MACE-MPA-0 (machine-learned potential) gives triclinic GaBiSb2Se6 in P1 (SL with (m, n) = (1, 1)) an average volume per atom of 33.1 Å³ per atom.
AM05 predicts that diamond-cubic Ge in Fd-3m has an average volume per atom of 23.0 Å³ per atom. Experiment gives Ge (Fd-3m) a volume of 22.63 Å³/atom (298 K, diffraction).
PBEsol gives orthorhombic MgZnSe2 in Pmc21 (SL with (m, n) = (3, 3)) an average volume per atom of 24.2 Å³ per atom.
SevenNet-l3i5 (machine-learned potential) predicts that orthorhombic NaAgAu2O2 in Cmme (SL with (m, n) = (2, 2)) (remark: doubtful: it relaxed to a cell whose proportions differ from the given one's by over 8%) has an average volume per atom of 19.0 Å³ per atom.